Simulation summary

## barium copper arsenide Ba3Cu4As4 (Immm)
r2SCAN results
mean atomic volume: 22 A^3/atom

## La3IrO7 (Cmcm)
r2SCAN results
mean atomic volume: 15 A^3/atom

## ZrMn6GaSn5 (P-6m2)
r2SCAN results
mean atomic volume: 18 A^3/atom

## ordered CuGa0.5Al0.5SeS (C2)
HSE06 results
mean atomic volume: 20 A^3/atom

## InGeTe3 (R-3)
rev-vdW-DF2 results
mean atomic volume: 32 A^3/atom

## LiGeSbTe3 (Imm2)
r2SCAN results
mean atomic volume: 28 A^3/atom

## niobium indium antimonide Nb6InSb (Pm-3)
r2SCAN results
mean atomic volume: 19 A^3/atom

## orthorhombic MgSiN2 (Pna2_1)
r2SCAN results
mean atomic volume: 11 A^3/atom

## silver bismuth telluride AgBiTe2 (R-3m)
optB86b-vdW results
mean atomic volume: 29 A^3/atom
observed: AgBiTe2 (P-3m1): volume = 29.89 Å³/atom (diffraction)

## LaRh2B2C (I4/mmm)
r2SCAN results
mean atomic volume: 13 A^3/atom

## La-Rh-In compound LaRhIn5 (P4/mmm)
r2SCAN results
mean atomic volume: 24 A^3/atom

## Mg3TeSe2 (Cmc21)
r2SCAN results
mean atomic volume: 29 A^3/atom

## delafossite CuFeO2 (R-3m)
r2SCANh results
mean atomic volume: 11 A^3/atom
observed: volume = 11.41 Å³/atom (diffraction)

## ordered MgTe0.5S0.5 (R3m)
r2SCAN+rVV10 results
mean atomic volume: 28 A^3/atom

## zirconium aluminum sulfide Zr4Al2S (Amm2)
r2SCAN+rVV10 results
mean atomic volume: 20 A^3/atom

## rubidium terbium iodide Rb3TbI6 (C2)
r2SCAN+rVV10 results
mean atomic volume: 51 A^3/atom

## calcium platinum oxide Ca2PtO4 (Pbam)
HSE06 results
mean atomic volume: 12 A^3/atom

## lithium cobalt gallium oxide Li3Co2GaO6 (P-3m1)
r2SCAN+U results
mean atomic volume: 8 A^3/atom

## Ag2MgSiS4 (Pc)
r2SCAN+rVV10 results
mean atomic volume: 21 A^3/atom

## Ca-In compound Ca3In (P6_3/m)
r2SCAN results
mean atomic volume: 34 A^3/atom

## CrB-type YSi
r2SCAN results
mean atomic volume: 22 A^3/atom

## copper germanide Cu7Ge3 (C2/m)
r2SCAN results
mean atomic volume: 13 A^3/atom

## niobium silicide Nb5Si3 (I4/mcm)
r2SCAN results
mean atomic volume: 16 A^3/atom
observed: volume = 16.03 Å³/atom (diffraction)

## HfGeS (P4/nmm)
r2SCAN results
mean atomic volume: 17 A^3/atom
observed: volume = 17.25 Å³/atom (diffraction)

## Mn-Ru-Ga compound Mn4RuGa5 (P4/m)
r2SCAN results
mean atomic volume: 14 A^3/atom

## PbGeS2 (Pmc2_1)
r2SCAN+rVV10 results
mean atomic volume: 23 A^3/atom

## cadmium beryllium telluride Cd3BeTe4 (P-43m)
r2SCAN+rVV10 results
mean atomic volume: 31 A^3/atom

## titanium nitride Ti3N2 (R-3c)
PBEsol results
mean atomic volume: 11 A^3/atom

## α-Al2O3 (R-3c)
r2SCAN+rVV10 results
mean atomic volume: 8 A^3/atom
observed: volume = 8.49 Å³/atom (298 K, diffraction)

## scandium thallium oxide Sc10Tl4O3 (I4/mmm)
r2SCAN results
mean atomic volume: 19 A^3/atom

## scandium thallium carbide Sc2TlC (P6_3/mmc)
r2SCAN+rVV10 results
mean atomic volume: 18 A^3/atom

## β′-As2Te3 (P2_1/m)
r2SCAN+rVV10 results
mean atomic volume: 29 A^3/atom
observed: As2Te3 (C2/m): volume = 28.45 Å³/atom (diffraction)